At the MACE-MPA-0 (machine-learned potential) level, RbH2PO4 (space group P21/m, No. 11) shows a relative energy vs. the P21/c polymorph of 6.74 meV atom⁻¹.
At the DFT (PBE) level, CuFe (space group P-6m2) shows a magnetic moment of 1.25 μB per atom. Experimentally, CuFe (alloy, Fm-3m) has a saturation moment per atom of 1.162 μB (0 K, saturation magnetization).
According to DFT (PBE), Ta2TiC3 (space group P-3m1, No. 164) has a ΔEf of -0.77 eV/atom.
At the DFT (PBE) level, Hf3TiCN3 (space group P4mm, No. 99) (+2% (110) biaxial strain) shows a N(E) within ~0.2 eV of EF of 0.329 states/eV per atom, an energy difference ΔE with respect to the unstrained lattice of 15.55 meV atom⁻¹ and a mean biaxial stress (tension positive) of 10.31 GPa.